We ran GFN1-xTB (tight binding) on Co1 Ni1 Si4 [P4/mmm] (+1% uniaxial strain along [001]) and found that its energy relative to the unstrained cell is 0.330 meV/atom and its uniaxial stress, positive in tension is 0.565 GPa.
When CeYNi6B4 [P6/mmm] is calculated with MACE-MPA-0 (machine-learned potential) (remark: without LO-TO splitting), the top optical phonon is 591 cm⁻¹.
When C1 In1 Sc1 Ta1 [P6₃mc] is calculated with DFT-PBE, the density of states within about 0.2 eV of the Fermi level is 0.278 states/eV per atom.
We ran PBE+U on Gd3 O7 Ru1 [Cmcm] and found that its energy of formation is -3.1 eV per atom.
When C2 Pb1 Si2 Sn1 [P3m1] is calculated with DFT (LDA), the density of states within about 0.2 eV of the Fermi level is 0.296 states/eV per atom.
When C6 Si5 Sn1 [R3] (-1.5% uniaxial strain along [1-100]) is calculated with DFT-PBE, the lattice constant a is 5.447 Å, the lattice constant c is 15.66 Å, the density is 4.064 g/cm³, the mean distance to the nearest neighbour is 1.909 Å, the shortest distance from Si to its first shell of neighbours is 1.863 Å and the longest distance from Si to its first shell of neighbours is 1.979 Å.
When Ca1 Cr2 O10 P2 [Fddd] is calculated with DFT-r2SCAN, the net moment is 0.3 μB per atom.
When Ir5 Y1 [P6/mmm] is calculated with DFT-r2SCAN (remark: without LO-TO splitting), the top optical phonon is 214 cm⁻¹.
We ran HSE06@PBE on As1 Ga6 P5 [P4̄m2] (-0.5% uniaxial strain along [100]) and found that its computed smallest direct gap is 2.144 eV.
When C3 Ge2 Si4 Sn1 [R3m] is calculated with GFN1-xTB (tight binding), the volume is 16 Å³ per atom.
We ran r²SCAN+rVV10 on B3 Ga2 N4 P1 [R3m] and found that its density of states within about 0.2 eV of the Fermi level is 0.139 states/eV per atom.
We ran PBE+D3(BJ) on MoSSe [Cm] (+1.5% biaxial strain in the (100) plane) and found that its longest distance from S to its first shell of neighbours is 2.423 Å and its strain normal to the (100) plane is -0.562 %.
We ran DFT-PBE on Ga4 N6 Sc1 Y1 [Cm] and found that its mean electron mass is 0.42 electron masses.
We ran PBE+U on GdCr3B4O12 [R32] and found that its energy of formation is -2.8 eV per atom.
We ran DFT (LDA) on ordered WS₁.₂₅Se₀.₇₅ [Pm] and found that its computed band gap is 0.8 eV.
When ordered Zr₀.₅Ti₀.₅O₂ [P2/c] is calculated with MACE-MPA-0 (machine-learned potential), the energy of formation is -3.3 eV per atom. Measurements on Zr0.5Ti0.5O2 (Pbcn) find a formation enthalpy of -3.4964 eV/atom (298 K).
We ran DFT (LDA) on N3 Nb1 Ta2 [R32] (+1.6% biaxial strain in the (10-10) plane) and found that its volume is 11 Å³ per atom.
We ran PBEsol+D3 on S1 Se1 Sn1 [Cm] (Cm order with 42% unlike pairs) (remark: doubtful: it includes the strain energy of another functional's geometry) and found that its energy relative to the Cm order with 50% unlike pairs is 0.600 meV/atom.
We ran DFT-PBEsol on FeB-type titanium monosilicide (+1% biaxial strain in the (100) plane) and found that its volume is 15 Å³ per atom.
We ran DFT (LDA) on Zn2SeTe [P3m1] and found that its volume is 25 Å³ per atom.
When SiSn [R-3m] (+2% biaxial strain in the (11-20) plane) is calculated with PET-OMat-S (machine-learned potential) (remark: without LO-TO splitting), the top optical phonon is 413 cm⁻¹.
When Al2 Mo1 [Cmmm] is calculated with DFT-r2SCAN, the computed band gap is 0.0 eV. In the lab, Al2 Mo1 (phase not stated) shows a band gap of 0 eV (metallic, no gap).
When an atomically thin sheet of germanium(II) sulfide is calculated with MACE-MPA-0 (machine-learned potential), the lowest optical phonon at the zone centre (negative if imaginary) is 82.73 cm⁻¹.
We ran SevenNet-0 (machine-learned potential) on B1 Ge2 Sc2 [I4/mmm] (remark: doubtful: it relaxed to a cell whose proportions differ from the given one's by over 8%) and found that its volume is 22 Å³ per atom.
When FeB-type hafnium monosilicide (+2.4% biaxial strain in the (100) plane, other dimensions held) is calculated with DFT-PBEsol, the mean distance to the nearest neighbour is 2.621 Å, the shortest distance from Si to its first shell of neighbours is 2.513 Å and the longest distance from Si to its first shell of neighbours is 2.900 Å.
When YInSc2O6 [R32] (at 8 GPa) is calculated with DFT-PBEsol, the change in volume is -4.617 %.
We ran PBE+D3(BJ) on ZrPtSe2Te2 [P2/m] and found that its energy of formation is -0.6 eV per atom.
When ordered GaSe₀.₂₅S₀.₇₅ [P3m1] (-2.4% uniaxial strain along [1-100]) is calculated with PBE+D3(BJ), the computed smallest direct gap is 1.531 eV.
When Al3 Ni1 Pt1 [P3m1] is calculated with SevenNet-l3i5 (machine-learned potential) (remark: without LO-TO splitting), the top optical phonon is 357 cm⁻¹.
We ran PET-MAD-S 1.6 (machine-learned potential) on CdF2 [P42/mnm] (-2.4% biaxial strain in the (001) plane) and found that its volume is 15 Å³ per atom. As measured, unstrained CdF2 (Fm-3m) has a volume of 13.03 Å³/atom (diffraction).
When hcp lutecium (-0.75% uniaxial strain along [0001]) is calculated with PET-OMAD-S (machine-learned potential) (remark: without LO-TO splitting), the top optical phonon is 115 cm⁻¹.
When ordered Cd₀.₅Zn₀.₅Te [P3m1] (-3% uniaxial strain along [11-20]) is calculated with DFT-PBE, the mean transverse strain is 0.859 %.